1. GeSi6Sn (space group R3m), (0001)-plane biaxial strain: +3.6%, cell clamped out of plane: SevenNet-0 (machine-learned potential) energy relative to the unstrained cell 27.91 meV/atom, mean in-plane stress, positive in tension 5.130 GPa
2. tellurium monoiodide, nanosheet, ε_biax = +0.75% in plane: PBEsol electron affinity 4.6 eV
3. NaCrO2 (space group C2/m), -4.5% biaxial strain in the (001) plane: MACE-MPA-0 (machine-learned potential) (remark: doubtful) volume 10 Å³/atom
4. Hf2V (space group P-3m1): LDA density of states within about 0.2 eV of the Fermi level 1.078 states/eV per atom
5. FeMnNi2 (space group P4mm): PBE volume 11 Å³/atom
6. orthorhombic silver(II) fluoride, -3% uniaxial strain parallel to [100]: rev-vdW-DF2 volume 14 Å³/atom; vs measured: unstrained AgF2 (Pbca): volume = 13.80 Å³/atom (diffraction)
7. wurtzite GaN (space group P63mc), +4.5% shear strain between [1-100] and [0001]: PBEsol (remark: without LO-TO splitting) highest zone-center phonon frequency 677 cm-1; vs measured: unstrained GaN (P63mc): highest zone-centre phonon = 692 cm⁻¹ (300 K, inelastic x-ray scattering)
8. Hf2NbO8Ti (space group P-42m): LDA (remark: doubtful: the run may have ended in a false, metastable or unconverged electronic or spin state) net magnetic moment 0.0 μB/atom
9. Co2NiRuSi8 (space group Cm): PBEsol lattice constant a 12.75 Å, lattice constant b 3.791 Å, lattice constant c 6.663 Å, density 5.253 g/cm³, mean distance to the nearest neighbour 2.314 Å, β of the conventional cell 99.44 °
10. Au3RbS2 (space group C2/m): r²SCAN volume 28 Å³/atom
11. CuAu-ordered GaAlAs2 (space group P-4m2): GW (G₀W₀@PBEsol) theoretical smallest direct gap 1.898 eV
12. NbP2Ta (space group Imm2), (001)-plane biaxial strain: +3%, cell clamped out of plane: PBEsol theoretical band gap 0.0 eV
13. Li2BiNbO6 (space group R3), +1.5% uniaxial strain along [0001]: GLLB-SC theoretical band gap 3.2 eV
14. InO3Sc (space group Cm): SevenNet-l3i5+D3(BJ) (machine-learned potential) volume 13 Å³/atom
15. β-quartz silica: r²SCAN theoretical band gap 6.0 eV; vs measured: SiO2 (phase not stated): band gap = 9.0 eV (indirect)
16. scandium nitride (space group P63mc), same cell size and shape as InN: r²SCAN elastic constant C33 135.5 GPa, elastic constant C44 61.92 GPa, Poisson's ratio (Hill average) 0.278, longitudinal speed of sound in a polycrystal 7.555 km/s, transverse speed of sound in a polycrystal 4.192 km/s, elastic Debye temperature 556.5 K; vs measured: unstrained ScN (Fm-3m): Debye temperature = 721 K
17. AlB3N4 (space group Imm2), at 3 GPa: GFN1-xTB (tight binding) theoretical band gap 0.4 eV
18. MoN2Nb (space group P3m1): r²SCAN theoretical band gap 0.0 eV
19. HfO8Si2Sn (space group P2), (010) in-plane biaxial strain of +1%: PBE0@PBE theoretical smallest direct gap 5.770 eV
20. Dy2GdTl5 (space group Cmcm): PBE+U volume 27 Å³/atom
21. BN (space group P-6m2), -0.8% biaxial strain in the (0001) plane: HSE06@PBE theoretical smallest direct gap 5.901 eV; vs measured: BN (hexagonal (layered), P63/mmc): smallest direct gap = 6.42 eV (film, 300 K, photocurrent excitation spectroscopy)
22. AlCu2InO4 (space group C2/m), (010) in-plane biaxial strain of -1%: PBE+U+D3 mean electron effective mass 0.47 m_e
23. AlYO3 (space group P3m1), at 4 GPa: HSE06@PBE theoretical band gap 4.9 eV
24. L10 NiFe (space group P4/mmm), +2% biaxial strain in the (001) plane, other dimensions held: PBEsol theoretical band gap 0.0 eV
25. monoclinic GaInO3 (space group C2/m), uniaxial strain ∥ [010]: -1.5%, transverse dimensions constant: HSE06@PBE theoretical smallest direct gap 3.577 eV; vs measured: unstrained GaInO3 (β-Ga2O3 type, C2/m): band gap = 3.3 eV (approximate)
26. B4LuV (space group Pbam): PBE formation energy -0.7 eV/atom
27. Br3K6N (space group Fm-3m): PBEsol+D3 volume 36 Å³/atom
28. O6Sr2TiZr (space group P4/mcc): optB88-vdW volume 13 Å³/atom
29. CoCu2Ni (space group I-4m2): PBEsol theoretical band gap 0.0 eV
30. rock-salt sodium chloride (space group Fm-3m), -1.5% uniaxial strain parallel to [111]: HSE06@PBE theoretical band gap 6.5 eV; vs measured: unstrained NaCl (Fm-3m): optical gap = 7.9 eV (lowest absorption peak)
31. RbNiVF6 (space group Imma): PBE+U net magnetic moment 0.0 μB/atom
32. TaC (space group P63/mmc): r²SCAN density 12.23 g/cm³, mean distance to the nearest neighbour 2.143 Å, lattice constant a 3.713 Å, lattice constant c 4.389 Å, mean distance from the C site to its 4 nearest neighbours 2.156 Å; vs measured: TaC (fcc, Fm-3m): density = 14.5 g/cm³